Calculated properties

DFT (PBEsol) predicts that a sheet of InGaSSe (-1.5% biaxial strain in its plane) (remark: doubtful) has an ionisation energy of 5.5 eV.
DFT (r2SCAN) predicts that SbTiNbO6 (No. 2) ((001) in-plane biaxial strain of +0.5%) has a hole effective mass (harmonic mean over directions) of 1.074 m_0, a strain energy per atom of 0.305 meV atom⁻¹ and an average in-plane stress (tensile positive) of 1.117 GPa.
revTPSS gives Mo6InAs (No. 200) a DOS near E_F (about ±0.2 eV) of 0.520 states/eV per atom.
MS2 gives ordered ZnS0.75Se0.25 (No. 160) an average electron effective mass of 0.16 m_0.
DFT (r2SCAN) predicts that tetragonal bismuthyl bromide (+2.4% equibiaxial strain in (001), other strain components zero) has a hole effective mass (harmonic mean over directions) of 1.181 m_0.
DFT (r2SCAN) predicts that hcp elemental magnesium (No. 194) has a DOS near E_F (about ±0.2 eV) of 0.361 states/eV per atom.
DFT (PBEsol) predicts that enargite-type copper selenophosphate ((100) in-plane biaxial strain of +0.5%) has an average volume per atom of 20 Å³/atom. Experimentally, unstrained Cu3PSe4 (Pmn21) has a volume of 20.39 Å³/atom (diffraction).
r²SCAN+D3(BJ) predicts that TaMo2ReS8 (P2/m) (at 1.5 GPa) has a DOS near E_F (about ±0.4 eV) of 0.532 states/eV per atom.
DFT (PBEsol) gives cubic perovskite potassium trifluoromanganate an elastic-constant Debye temperature T_D of 392.0 K. In the lab, KMnF3 (Pm-3m) shows a Debye temperature of 418 K (295 K, from elastic constants).
PET-OMAD-S (machine-learned potential) predicts that HP3-silicon(IV) sulfide ((001) in-plane biaxial strain of +1.6%) has a wavenumber of the lowest-lying optical phonon at the Brillouin zone centre (negative if imaginary) of 108.8 cm^-1.
WC gives NbP (P63/mmc) (remark: doubtful) an average band velocity magnitude at E_F of 2.954 10⁵ m/s.
DFT (PBE) predicts that K4SbTaO6 (No. 143) (under uniaxial strain of -3% in the [0001] direction) has a calculated band gap of 3.2 eV.